Simulation summary

Q: What does GGA-PBE give for cubic Co3PdH (Pm-3m, cubic)?
A: The computed band gap is 0.00 eV.

Q: What does GGA-PBE give for NdCrO3 (Pnma) (remark: 4f levels left out)?
A: The computed band gap is 1.47 eV.
In experiments on it, the optical gap is 3.1 eV (at room temperature, from a Tauc plot of absorption, on a polycrystal).

Q: What does HSE give for AcOBr (P4/nmm)?
A: The computed band gap is 5.35 eV.

Q: What does HSE give for Ge2HS4Br (P1)?
A: The computed band gap is 3.86 eV.

Q: What does r²SCAN give for hexagonal VNi3Sb4 (P6_3/mmc, hexagonal)?
A: The computed band gap is 0.00 eV.

Task: estimate the HSE result for monoclinic FeCr2Se4 (C2/m, monoclinic).
Answer: computed band gap 1.30 eV

Q: What does HSE give for orthorhombic tin(IV) oxide (Imm2, orthorhombic)?
A: The computed band gap is 2.24 eV.
Experimentally, SnO2 (P42/mnm) has a band gap of 3.6 eV (bulk).

Q: What does HSE give for orthorhombic lead hafnium oxide (Pnma, orthorhombic)?
A: The computed band gap is 3.15 eV.
As measured, PbHfO3 (perovskite, Pbam) has a band gap of 3.4 eV (optical measurement).